Computed values

formula & space group & method & lattice constant a [Å] & c lattice constant [Å] & experiment \\
\hline
Mg3S2Te & P3m1 & r²SCAN & 4.181 & 10.32 & - \\
Al$_{3}$Pt$_{2}$ & P$\bar{3}$m1, trigonal & r²SCAN & 4.204 & 5.198 & a = 4.207, c = 5.173 Å (Ni2Al3 type, powder XRD with LaB6 standard) \\